Calculated properties

| compound | space group | case | functional | remark | result | lab value |
|---|---|---|---|---|---|---|
| SrPtNi4 | P-6m2 | - | r2SCAN | doubtful | cell volume per atom 15.3 Å3/atom | - |
| rhombohedral SbNiH$_6$ | R-3 | P = 3 GPa | SOGGA | - | density of states N(E) averaged over approximately E$_F$ ± 0.2 eV 0.175 states/eV per atom | - |
| trigonal Co$_3$PdPt$_2$ | P3m1 | - | PBEsol | - | c$_{13}$ 144.8 GPa; c$_{33}$ 406.6 GPa; c$_{44}$ 82.33 GPa; largest local magnetic moment (spin contribution) 1.964 μ_B; ν$_{VRH}$ 0.307; polycrystalline longitudinal sound velocity 5.187 km s⁻¹ | - |
| orthorhombic AgPdRhZr | Pmmm | in the ZrRhPdCu lattice | HSE06 | - | calculated VBM–CBM gap 0.00 eV | - |
| monoclinic FeCo$_3$Se$_4$S$_4$ | C2/m | - | rVV10 | - | density of states N(E) averaged over approximately E$_F$ ± 0.4 eV 0.857 states/eV per atom; spin polarization around the Fermi energy -16.98 %; largest local magnetic moment (spin contribution) 1.570 μ_B | - |
| orthorhombic Pt$_3$Ti$_2$ | Cmcm | - | BEEF-vdW | - | calculated VBM–CBM gap 0.00 eV | - |
| rhombohedral PbSb | R3m | - | HSE06 | - | calculated VBM–CBM gap 0.00 eV | PbSb (phase not stated): band gap 0 eV (a metal, no gap) |
| zinc-blende CdS | F-43m | +2.25% shear strain between [110] and [001] | Stillinger-Weber (force field) | - | E(ε) − E(0) 1.828 meV/atom; shear stress σ$_s$ 1.048 GPa | - |
| orthorhombic Al$_4$Cu$_3$CoTa$_4$ | Amm2 | P = 5 GPa | r2SCAN | - | calculated VBM–CBM gap 0.00 eV | - |
| tetragonal Ni$_2$Ba$_3$O$_6$ | I4/mmm | - | r2SCAN | - | net magnetic moment μ 0.18 μB per atom | - |
| tetragonal Cu$_3$Ag$_5$ | I4mm | uniaxial strain ε = -3% along [100] | LDA | - | density of states N(E) averaged over approximately E$_F$ ± 0.2 eV 0.261 states/eV per atom | - |
| 2H-TaS$_2$ | - | - | r2SCAN+D3(BJ) | - | cell volume per atom 19.2 Å3/atom | volume 19.18 Å³/atom (diffraction) |
| tetragonal AlNb$_3$ | P4/mmm | - | MACE-MPA-0 (machine-learned potential) | - | c$_{44}$ 55.56 GPa; ν$_{VRH}$ 0.337; polycrystalline longitudinal sound velocity 5.736 km s⁻¹; polycrystalline transverse sound velocity 2.847 km s⁻¹; elastic Debye temperature θ$_D$ 366.2 K | AlNb3 (Pm-3n): Debye temperature 283 K (calorimetric, low-temperature specific heat); AlNb3 (phase not stated): longitudinal speed of sound 5.64 km/s (polycrystal, 4.2 K) |
| monoclinic SbTeSe$_3$ | P2$_1$/m | - | LDA | - | density of states N(E) averaged over approximately E$_F$ ± 0.2 eV 0.425 states/eV per atom | - |
| chalcopyrite InAgTe$_2$ | - | - | r2SCAN | - | formation energy from the elements -0.38 eV atom⁻¹ | formation enthalpy -0.2982 eV/atom (powder, 298 K, solid-state EMF at 420-489 K) |
| tetragonal Ta$_2$PdO$_6$ | P4$_2$/mnm | - | r2SCAN | - | cell parameter a 4.812 Å; unit-cell parameter c 9.329 Å; theoretical density 8.676 g/cm3; mean nearest-neighbour distance 2.002 Å | - |
| Mg2SnZnO4 | P2/m | at 8 GPa | PBEsol | - | average electron effective mass 0.44 m₀ | - |
| orthorhombic SnAg$_2$S$_2$Te | Cmc2$_1$ | [100] axis strained by +1.5%, remaining dimensions unchanged | AM05 | doubtful: the gap is so narrow that the bands may be crossed or inverted | calculated smallest direct gap 0.064 eV | - |
| tetragonal AlLaBaO$_4$ | I4mm | in the BaLaFeO$_4$ lattice | HSE06 | - | calculated smallest direct gap 4.564 eV | - |
| tetragonal Pd$_2$Ag$_3$Rh | P4/mmm | - | LDA | - | density of states N(E) averaged over approximately E$_F$ ± 0.2 eV 0.922 states/eV per atom; spin polarization around the Fermi energy -23.82 %; largest local magnetic moment (spin contribution) 0.539 μ_B | - |
| trigonal GaLaN$_2$ | P3$_1$21 | uniaxial strain ε = -3.6% along [0001] | HSE06 | doubtful: two programs disagree under PBEsol | average electron effective mass 1.04 m₀ | - |
| tetragonal Al$_3$Co$_3$NbTa | P4mm | - | SCAN | doubtful: it includes the strain energy of another functional's geometry | formation energy from the elements -0.20 eV atom⁻¹ | - |
| rhombohedral Ti$_3$Se$_5$Te | R3 | in the Hf$_3$Se$_5$Te lattice | HSE06+D3(BJ) | - | calculated smallest direct gap 0.745 eV | - |
| CsCl-type GaCo | - | P = 15 GPa | r2SCAN+SOC | - | density of states N(E) averaged over approximately E$_F$ ± 0.2 eV 0.549 states/eV per atom; average electron speed at the Fermi level 2.868 10⁵ m/s | - |